## AgBC₄As₄ [P4̄3m]
HSE03 results
threshold energy for strong absorption (10 per micrometer): 3.436 eV
reflectance R at λ = 589 nm: 14.92 %
index of refraction n for 589 nm light: 2.259
extinction coefficient k at 589 nm: 0.000
index of refraction n for 193 nm light: 0.886
extinction coefficient k at 193 nm: 0.840

## NdAlSi₂ [P3̄m1], +2.4% (0001) biaxial strain, out-of-plane dimension fixed
GAM results
calculated energy band gap: 0.00 eV

## UPt₂Sn [P6₃/mmc], (0001) plane strained biaxially by +1.6%
HSE06 hybrid DFT results
calculated energy band gap: 0.00 eV
experimental value: unstrained UPt2Sn (ZrPt2Al type, P63/mmc): band gap 0 eV (a metal, no gap)

## AgH₂OCl [Pmma], (001) plane strained biaxially by -2%
PET-MAD-S 1.6 (machine-learned potential) results
V/N: 14.0 Å^3/atom

## CoNi₃Al₄ [Pmmm], (100) plane strained biaxially by -1%
r2SCAN meta-GGA results
V/N: 11.5 Å^3/atom

## O1-NiO2 [P-3m1], started as P-3m1
HSE06 hybrid DFT results
calculated lowest direct bandgap: 2.537 eV

## C₁₀H₁₆N₂O₈Pd [P1], under 1.5 GPa
r2SCANh results
calculated energy band gap: 3.81 eV

## NaGaS2 [I-42d]
r2SCAN meta-GGA results
CBM effective mass: 0.31 m₀

## Pb₅MgSe₆ [C2/m]
GFN1-xTB (tight binding) results
remark: without LO-TO splitting
highest Γ-point phonon frequency: 185 cm⁻¹

## carbon dioxide [Pnma], initial space group Pna21
SCAN+rVV10 results
V/N: 13.0 Å^3/atom
experimental value: CO2 (Pa-3): volume 14.82 Å³/atom (150 K, diffraction)

## monoclinic CBr4 [C2/c], at 8 GPa
rev-vdW-DF2 results
V/N: 21.8 Å^3/atom
experimental value: CBr4 (C2/c) at ambient pressure: volume 31.88 Å³/atom (diffraction)

## LuMn₆Se₈ [Fm3̄m]
r2SCAN meta-GGA results
remark: not the ground state
electronic density of states near the Fermi level (within about 0.4 eV): 0.234 states/eV per atom
spin polarisation in the vicinity of the Fermi level: 36.45 %
arithmetic mean of the Voigt and Reuss shear moduli: 9.10 GPa
Hill Young's modulus E_H: 25.58 GPa
elastic constant C11: 62.87 GPa
elastic constant C12: 36.21 GPa

## Zn₂Al₂N₂SO [Pm]
MS1 results
ΔH_f: -1.11 eV per atom

## Ba₂SrTa₂O₈ [R3̄m]
GGA-PBEsol results
ΔH_f: -3.02 eV per atom

## La₅Bi₄As [Immm]
SevenNet-0 (machine-learned potential) results
min. optical phonon freq. at Γ (imag. as negative): 28.10 cm⁻¹

## tetragonal strontium molybdate, under 4 GPa
HSE06 hybrid DFT results
calculated lowest direct bandgap: 5.379 eV
direction-averaged hole mass m_h (harmonic mean): 2.355 m₀

## PtGe4S3Te2 [I4mm]
DFT-LDA results
remark: doubtful: it includes the strain energy of another functional's geometry
ΔH_f: -0.08 eV per atom

## Al3Se2S [C2/m], C2/m order
HSE06 hybrid DFT results
remark: doubtful: it includes the strain energy of another functional's geometry
energy relative to the Immm ordering: 2.312 meV atom⁻¹

## Mn2C [I4/mcm]
MACE-MPA-0 (machine-learned potential) results
V/N: 8.2 Å^3/atom

## NaLi₂AcP₂ [P3̄m1]
GGA-PBEsol results
remark: doubtful
one-third of the trace of the high-frequency dielectric tensor: 10.29
orientationally averaged refractive index in the long-wavelength limit: 3.208

## ScInS2 [R-3m]
PET-MAD-S 1.6 (machine-learned potential) results
elastic constant C44: 22.27 GPa
Voigt-Reuss-Hill Poisson ratio ν_VRH: 0.265
longitudinal wave velocity of the polycrystalline aggregate: 4.655 km/s
polycrystalline transverse sound velocity: 2.633 km/s
elastic Debye temperature θ_D: 306.9 K

## AgNa₄Cl₅ [Immm]
HSE06 hybrid DFT results
ΔH_f: -1.67 eV per atom

## Ba₃Mg₄Zn₂Sb₆ [P31m]
GGA-PBEsol results
calculated energy band gap: 0.61 eV

## Fe₅Si [P6̄2m], (0001) plane strained biaxially by -0.5%
r2SCAN meta-GGA results
electronic density of states near the Fermi level (within about 0.2 eV): 0.731 states/eV per atom
spin polarisation in the vicinity of the Fermi level: -57.03 %
max. atomic spin moment m_s: 2.647 Bohr magnetons

## Hf3ZrNi4Ga2Sb2 [C2], +1.2% uniaxial strain along [001]
HSE06 hybrid DFT results
calculated lowest direct bandgap: 0.599 eV
E_strain: 1.611 meV atom⁻¹
longitudinal stress in uniaxial tension (+) or compression (−): 2.583 GPa

## BaSrCaFeO₆ [P4₂/mmc]
HSE06 hybrid DFT results
remark: doubtful: the run may have ended in a false, metastable or unconverged electronic or spin state
electronic density of states near the Fermi level (within about 0.4 eV): 0.218 states/eV per atom
spin polarisation in the vicinity of the Fermi level: -93.42 %

## GeH₃BCl₅NSi [P2₁/m], under 3 GPa
HSE06+D3 results
V/N: 17.1 Å^3/atom

## ScNbMnFe [P4₂/mmc], (001) plane strained biaxially by +3%
GGA-PBEsol results
V/N: 14.7 Å^3/atom

## wurtzite zinc(II) oxide [P6₃mc], (101̄0) plane strained biaxially by -1.2%
SCAN+rVV10 results
V/N: 11.6 Å^3/atom
experimental value: unstrained ZnO (P63mc): volume 11.90 Å³/atom (293 K, diffraction)

## Rh₃Cu₂ [R3̄m]
GGA-PBEsol results
remark: without LO-TO splitting
highest Γ-point phonon frequency: 262 cm⁻¹

## ZrCuAl [Imma]
DFT-LDA results
remark: doubtful: a missing or small moment may come from starting with too little spin, or none
net magnetization: 0.00 Bohr magnetons per atom

## Sn3GeO4 [P2/c]
GGA-PBEsol results
avg. NN distance at the O site (6 neighbors): 2.418 angstrom